formula & symmetry & case & method & remark & top zone-centre optical mode [1/cm] & observed \\
\hline
CaCu4Bi2 & R-3m & - & LDA & without LO-TO splitting & 190 & - \\
Ti4N & Pm-3m & - & r2SCAN & without LO-TO splitting & 593 & - \\
Pb$_4$YSr & I$\bar{4}$m2, #119 & - & r2SCAN & without LO-TO splitting & 127 & - \\
C54 titanium digermanide & - & +2% biaxial strain in the (100) plane, other dimensions held & r2SCAN & without LO-TO splitting & 279 & - \\
BeTe & F-43m & -2.25% uniaxial strain along [110] & PBEsol & without LO-TO splitting & 486 & BeTe (F-43m): highest zone-centre phonon = 461 cm⁻¹ (film, Raman scattering) \\
ScSBr & C2/m & - & r²SCAN+D3(BJ) & without LO-TO splitting & 341 & - \\
MgRaPH & P3m1, #156 & -1% biaxial strain in the (0001) plane & r2SCAN & without LO-TO splitting & 1049 & - \\
In$_2$Co$_2$Sr & I4/mmm, #139 & - & r2SCAN & without LO-TO splitting & 294 & - \\
CsAsH$_2$ & Cm, #8 & - & PBEsol & without LO-TO splitting & 2064 & - \\
ReMoS3Te & P3m1 & at 6 GPa & optB88-vdW & without LO-TO splitting & 449 & - \\
CuZnSrGe$_2$ & I$\bar{4}$m2, #119 & - & HSE06 & without LO-TO splitting & 227 & - \\
Zn$_3$Ca$_2$Se$_3$TeS & Cm, #8 & - & PBEsol & without LO-TO splitting & 334 & - \\
CdMgGe$_2$As$_4$ & I$\bar{4}$, #82 & at 3 GPa & PBEsol & without LO-TO splitting & 313 & - \\
In3AuP4 & I-42m & - & PBEsol & without LO-TO splitting & 319 & - \\
AlCuPdIr & F$\bar{4}$3m, #216 & -1% uniaxial strain along [110] & r2SCAN & without LO-TO splitting & 304 & - \\
Ni2AgZn & Fm-3m & at 16 GPa & r2SCAN & without LO-TO splitting & 277 & - \\
ilmenite-type magnesium metagermanate & R$\bar{3}$, #148 & +1% uniaxial strain along [0001] & PBEsol & without LO-TO splitting & 680 & unstrained MgGeO3 (R-3): highest zone-centre phonon = 722 cm⁻¹ (powder, Raman and infrared spectroscopy) \\
Sn$_3$Ag$_2$Ca & P6/mmm, #191 & on the lattice of BaAg2Sn3 & BLYP & without LO-TO splitting & 134 & - \\
SnPb$_2$GeP$_4$ & I$\bar{4}$, #82 & - & PBEsol & without LO-TO splitting & 351 & - \\
hexagonal caesium magnesium chloride & - & - & HSE06 & without LO-TO splitting & 374 & - \\
HfZrSi & P4/nmm & on the lattice of HfTiSi & HISS & without LO-TO splitting & 422 & - \\
BaO & P63/m & - & PBEsol & without LO-TO splitting & 402 & BaO (Fm-3m): highest zone-centre phonon = 146 cm⁻¹ (infrared TO mode) \\
CrSi2-type tantalum digermanide & - & at 10 GPa & PBEsol & without LO-TO splitting & 272 & - \\
TaYGe & P4/nmm, #129 & - & PBEsol & without LO-TO splitting & 211 & - \\